* InAg6Al [P4/mmm]: DFT-r2SCAN volume 17.5 Å³/atom
* Ca1 Pd5 [F-43m, #216]: PET-OMat-S (machine-learned potential) volume 17.7 Å³/atom; vs experiment: Ca1 Pd5 (P6/mmm): volume 16.15 Å³/atom (diffraction)
* Ir2 Mn1 [C2/m, #12]: DFT-PBEsol (remark: not the ground state; doubtful) volume 12.9 Å³/atom
* ordered Ba0.5Sr0.5Zr0.5Ti0.5O3 [F-43m, #216]: rev-vdW-DF2 volume 13.6 Å³/atom
* Sn3Si3C8 [R3m]: DFT-PBEsol volume 12.1 Å³/atom
* Ag7 Pd2 [I4/mmm, #139]: PET-OMat-S (machine-learned potential) volume 17.2 Å³/atom
* ScAg5 [C2/m], -1% biaxial strain in the (010) plane: DFT-HSE06 volume 18.2 Å³/atom
* hR24-tungsten triboride [R-3m, #166]: DFT-r2SCAN volume 9.2 Å³/atom